Crystal & Symmetry & Case & lab value & Theory & Remark & Result \\
\hline
Si3GeC4 & Amm2 & at 3 GPa & - & HSE06+BSE & - & refractive index n at 589 nm with electron-hole interaction 2.717 \\
Sr2ZrIrO6 & C2/m & - & - & HSE06 hybrid DFT & - & maximum site-projected spin moment 0.582 μ_B \\
double perovskite barium iron molybdate & Fm-3m, #225 & - & saturation moment per atom 0.37 μB (polycrystal, 8 K, SQUID magnetometry) & LDA (VWN) & - & magnetization M 0.40 μB/atom \\
ordered CdSn0.5Ge0.5As2 & Ama2, #40 & - & - & vdW-DF-cx & doubtful: it includes the strain energy of another functional's geometry & total-energy difference E − E(ordered I-42m) 24.35 meV per atom \\
MnTe2 & Cmce & - & MnTe2 (pyrite, Pa-3): ordered moment 5 μB (for Mn) & r²SCAN+rVV10 & - & D(E) averaged from about 0.2 eV below to about 0.2 eV above E_F 0.428 states/eV per atom; electron spin polarization in an energy window around E_F 63.68 %; maximum site-projected spin moment 3.666 μ_B \\
C18H10Cl2O2Te2 & P21/c, #14 & - & - & HSE06+D3 & - & density ρ 2.252 g/cm³; average nearest-neighbor distance ⟨d_NN⟩ 1.284 Å; lattice parameter a 4.305 Å; cell parameter along the b axis 17.56 Å; c-axis length 11.40 Å; β angle of the conventional unit cell 90.77 degrees \\
silver(II) fluoride (AgF2) & Immm, #71 & (010) in-plane biaxial strain of +3% & - & vdW-DF-cx & - & D(E) averaged from about 0.2 eV below to about 0.2 eV above E_F 0.930 states/eV per atom; mean carrier speed at the Fermi energy 1.553 10⁵ m/s; average in-plane stress (σ_xx + σ_yy)/2 (tensile > 0) 2.985 GPa \\
MgIn & C2/m, #12 & - & - & DFT-LDA & - & D(E) averaged from about 0.2 eV below to about 0.2 eV above E_F 0.429 states/eV per atom \\